Computed values

Measurements on InSb (F-43m) find a volume of 33.98 Å³/atom (diffraction). Within DFT-r2SCAN, zincblende indium(III) antimonide is found to have a mean atomic volume of 35.2 Å3/atom.

In experiments on AlO(OH) (Pmn21), the bulk modulus is 152 GPa (powder, static compression). δ-aluminum oxide hydroxide (space group Pmn2₁) was studied in BEEF-vdW, Reuss's bound, as under hydrostatic pressure, where its compression modulus equals 125 GPa.

Measurements on Ni2TiGa (Fm-3m) find a volume of 12.71 Å³/atom (diffraction). Heusler Ni₂TiGa was studied in r2SCANh, where its mean atomic volume equals 12.3 Å3/atom.

Experiment gives Si (Fd-3m) a band gap of 1.1 eV (diamond structure, 0 K). Within evGW0, diamond cubic elemental silicon (space group Fd3̄m) (on the r2SCAN structure) is found to have a theoretical band gap Eg of 1.38 eV.

Experimentally, TmIn3 (Pm-3m) has a = 4.455 Å (diffraction). Within MS2, TmIn₃ (space group Pm3̄m) is found to have a length of lattice vector a of 4.538 Å.

In experiments on Ca2CuO3 (Immm), the band gap is 1.7 eV (electron spectroscopy). Within DFT-PBE, dicalcium cuprate (space group Immm) is found to have a theoretical band gap Eg of 0.29 eV.

As measured, Li2B4O7 (I41cd) has a static permittivity of 9.5 (single crystal, (110) cut, <001> propagation SAW substrate). Within HSE06+D3, Li2B4O7 (space group I41cd) is found to have a total (electronic + ionic) dielectric constant of 6.3.

Experimentally, YbS (Fm-3m) has a zone-centre TO phonon of 199 cm⁻¹ (IR). rock-salt YbS (space group Fm-3m) was studied in MS2 (remark: without LO-TO splitting), where its top zone-centre optical mode equals 242 cm⁻¹.

2H-tin(IV) sulfide (space group P3̄m1) was studied in DFT-r2SCAN (remark: the highest of several in any direction), where its LO(Γ) frequency equals 357 cm⁻¹.

Experimentally, Mg(OH)2 (P-3m1) has a bulk modulus of 40 GPa (brucite, 298 K). brucite magnesium dihydroxide was studied in PBE+D3, Reuss's bound, as under hydrostatic pressure, where its compression modulus equals 50 GPa.

In the lab, CuGaO2 (R-3m) shows a volume of 11.32 Å³/atom (diffraction). Within DFT-PBEsol, delafossite copper(I) gallium oxide (space group R3̄m) is found to have a mean atomic volume of 10.9 Å3/atom.

As measured, BaCrO4 (Pnma) has a bulk modulus of 53.3 GPa (powder, synchrotron X-ray diffraction in a diamond-anvil cell with helium). hashemite (barium chromate(VI)) was studied in rev-vdW-DF2, where its compression modulus equals 54 GPa.

Within DFT (LDA), beta1-trinickel silicide is found to have a net magnetization of 0.00 μB/atom.

When LiNb3O8 (P21/c) is measured, the band gap is 3.76 eV (powder, diffuse reflectance). Within PBE0, lithium triniobate (space group P2₁/c) is found to have a theoretical band gap Eg of 5.49 eV.

Measurements on GaV4S8 (F-43m) find a band gap of 0.26 eV (cubic lacunar spinel, single crystal, 300 K, infrared reflectivity). GaV4S8 (space group F-43m) was studied in r2SCANh, where its theoretical direct gap Eg^dir equals 1.11 eV.

Within PBE0, Ba2SmInSe5 (space group Cmc21) (on the r2SCAN+rVV10 structure) (remark: 4f levels left out) is found to have a theoretical band gap Eg of 2.62 eV.

B4C (space group Cm) was studied in DFT-r2SCAN, where its length of lattice vector a equals 8.751 Å, its unit-cell edge length b equals 5.593 Å, its c lattice constant equals 5.046 Å and its lattice angle β equals 118.82 degrees.

In the lab, HfAu2 (I4/mmm) shows a = 3.527, c = 8.663 Å (MoSi2 type). Within DFT-PBE, HfAu₂ (space group I4/mmm) is found to have a length of lattice vector a of 3.579 Å and a c lattice constant of 8.787 Å.

Measurements on AlAs (F-43m) find a = 5.66 Å (cubic, single crystal, 300 K). Within HSEsol, cubic aluminium arsenide is found to have a length of lattice vector a of 5.652 Å.

In experiments on MgI2 (P-3m1), the formation enthalpy is -86 kcal/mol (298 K). CdI2-type magnesium diiodide was studied in PBE0, where its enthalpy of formation equals -1.22 eV per atom.

In experiments on GeO2 (P42/mnm), a = 4.407, c = 2.862 Å (powder). rutile germanium oxide (space group P4₂/mnm) was studied in rev-vdW-DF2, where its length of lattice vector a equals 4.448 Å and its c lattice constant equals 2.899 Å.

As measured, LiCaAlF6 (P-31c) has a Young's modulus of 96 GPa (trigonal, 300 K). Within BLYP, colquiriite lithium calcium hexafluoroaluminate is found to have an orientation-averaged shear modulus G of 35.0 GPa, an isotropic modulus of elasticity E of 88.8 GPa, a Poisson coefficient ν in the isotropic approximation of 0.268, an elastic stiffness c11 of 109 GPa, an elastic stiffness c12 of 38.5 GPa and an elastic stiffness c13 of 45.0 GPa.

Measurements on Re2C (P63/mmc) find a bulk modulus of 375 GPa (single crystal, single-crystal XRD under compression). Re₂C (space group P6₃/mmc) was studied in DFT-HSE06, where its compression modulus equals 450 GPa.

Within AM05, tetragonal iron monotelluride is found to have an enthalpy of formation of -0.02 eV per atom.

As measured, Ni2Mo3O8 (P63mc) has a = 5.747, c = 9.863 Å (15 K, neutron powder diffraction). Within DFT-r2SCAN, Ni₂Mo₃O₈ (space group P6₃mc) is found to have a length of lattice vector a of 5.728 Å and a c lattice constant of 9.909 Å.

Within PBE0, PbVO₂(SeO₃)F (space group Pbca) (on the r2SCAN structure) is found to have a theoretical direct gap Eg^dir of 4.80 eV.

Experiment gives MnBr2 (P-3m1) a = 3.873, c = 6.272 Å. manganese dibromide (space group P3̄m1) was studied in PBE0, where its length of lattice vector a equals 3.887 Å and its c lattice constant equals 7.188 Å.

In the lab, AgAsSe2 (phase not stated) shows a formation enthalpy of -54.4 kJ/mol (298 K, EMF). Within rVV10, AgAsSe₂ (space group R3̄m) is found to have an enthalpy of formation of -0.07 eV per atom.

Within r2SCAN0, barium nickel tetrafluoride (space group Cmc2₁) (remark: in its own antiferromagnetic order) is found to have a net magnetization of 0.00 μB/atom.

Experiment gives BeTe (F-43m) a smallest direct gap of 4.1 eV (zinc blende, 300 K, optical reflection). Within HSE06+D3, beryllium telluride (space group F4̄3m) is found to have a theoretical direct gap Eg^dir of 4.43 eV.

Ti3GeC2 (space group P63/mmc) was studied in vdW-DF2, where its enthalpy of formation equals -0.73 eV per atom.

Within rVV10, LaRh (space group Cmcm) is found to have a mean atomic volume of 24.6 Å3/atom.